Calculated properties

Calculations on Sb$_{2}$N$_{4}$SeS$_{3}$ (Cm) with r²SCAN+D3(BJ) yield a cell volume per atom of 23.5 Å³/atom.

Calculations on Cd4Hg3S6Se (R3m) (at 1 GPa) with PET-OMat-S (machine-learned potential) yield a cell volume per atom of 26.5 Å³/atom.

Calculations on BiScAs$_{2}$O$_{8}$ (Pnc2) with hybrid DFT (HSE06) yield a cell volume per atom of 11.9 Å³/atom.

With DFT (r2SCAN), we obtain for NaLaHf2O6 (R3) a cell volume per atom of 13.3 Å³/atom.

With DFT-PBEsol, we obtain for Sn$_{2}$Li$_{2}$AgCsS$_{4}$ (Cm) a cell volume per atom of 28.6 Å³/atom.

With r²SCAN+rVV10, we obtain for Ni$_{7}$Mn (Fm$\bar{3}$m) ((001) plane strained biaxially by -1.5%) a cell volume per atom of 10.6 Å³/atom.

Calculations on Ga$_{2}$In$_{2}$AsP$_{2}$Sb (P2) (pressure: 1 GPa) with DFT (r2SCAN) yield a cell volume per atom of 25.3 Å³/atom.

With DFT-PBEsol, we obtain for MgPdGa (I4mm) a cell volume per atom of 15.7 Å³/atom.

With DFT (LDA), we obtain for SrNaSeCl (R3m) a cell volume per atom of 25.9 Å³/atom.

Calculations on nickel monosilicide (C2/m) with vdW-DF-cx yield a cell volume per atom of 12.5 Å³/atom. Experimentally, NiSi (Pnma) has a volume of 12.09 Å³/atom (diffraction).

With DFT (LDA), we obtain for Pt$_{3}$LaP (P4mm) a cell volume per atom of 17.7 Å³/atom.

Calculations on Ge$_{2}$As$_{2}$Te$_{5}$ (P$\bar{3}$m1) ((10$\bar{1}$0) plane strained biaxially by -1.6%) with rVV10 yield a cell volume per atom of 28.4 Å³/atom.

Calculations on InSrNaF$_{6}$ (P312) with DFT (LDA) yield a cell volume per atom of 15.0 Å³/atom.

Calculations on HfTe (P$\bar{6}$m2) (pressure: 8 GPa) with DFT-PBEsol yield a cell volume per atom of 21.3 Å³/atom.

Calculations on Sc$_{2}$CSb (P6$_{3}$/mmc) with hybrid DFT (HSE06) yield a cell volume per atom of 17.9 Å³/atom.

With hybrid DFT (HSE06), we obtain for NbTiSb (I4/mmm) a cell volume per atom of 19.2 Å³/atom.

With PET-MAD-S 1.6 (machine-learned potential), we obtain for CdSe (Fm-3m) (+1% biaxial strain in the (001) plane) a cell volume per atom of 23.2 Å³/atom. In experiments on unstrained CdSe (P63mc), the volume is 28.05 Å³/atom (diffraction).

With DFT (r2SCAN), we obtain for In$_{2}$Ag (R$\bar{3}$m) a cell volume per atom of 22.8 Å³/atom. As measured, In2Ag (I4/mcm) has a volume of 22.17 Å³/atom (diffraction).

Calculations on ZnRu$_{2}$W (Fm$\bar{3}$m) (pressure: 10 GPa) with DFT (r2SCAN) yield a cell volume per atom of 13.6 Å³/atom.

Calculations on Al$_{4}$NAs$_{3}$ (Amm2) ((001) plane strained biaxially by +0.5%) with DFT-PBEsol yield a cell volume per atom of 19.1 Å³/atom.

With rVV10, we obtain for GaInAt$_{6}$ (C2) a cell volume per atom of 41.4 Å³/atom.

Calculations on MgS$_{2}$ (Pnnm) with DFT (LDA) yield a cell volume per atom of 18.9 Å³/atom.

Calculations on Pd$_{9}$Fe$_{2}$Hf (P$\bar{3}$m1) with DFT-PBEsol (remark: not the ground state) yield a cell volume per atom of 14.6 Å³/atom.

With DFT (r2SCAN), we obtain for MgGeN2 (P3m1) (-3% uniaxial strain along [0001]) a cell volume per atom of 11.7 Å³/atom.